{"formula": "epsilon-indium sulfide", "case": "As substitutional on S (AsS), 1 in 18", "xc": "evGW0@r2SCAN", "calculated widest gap in the density of states around EF [eV]": 0.492, "calculated highest occupied to lowest unoccupied eigenvalue gap [eV]": 0.492, "measured": "undoped In2S3 (I41/amd): band gap = 2.12 eV (powder, optical characterisation)"}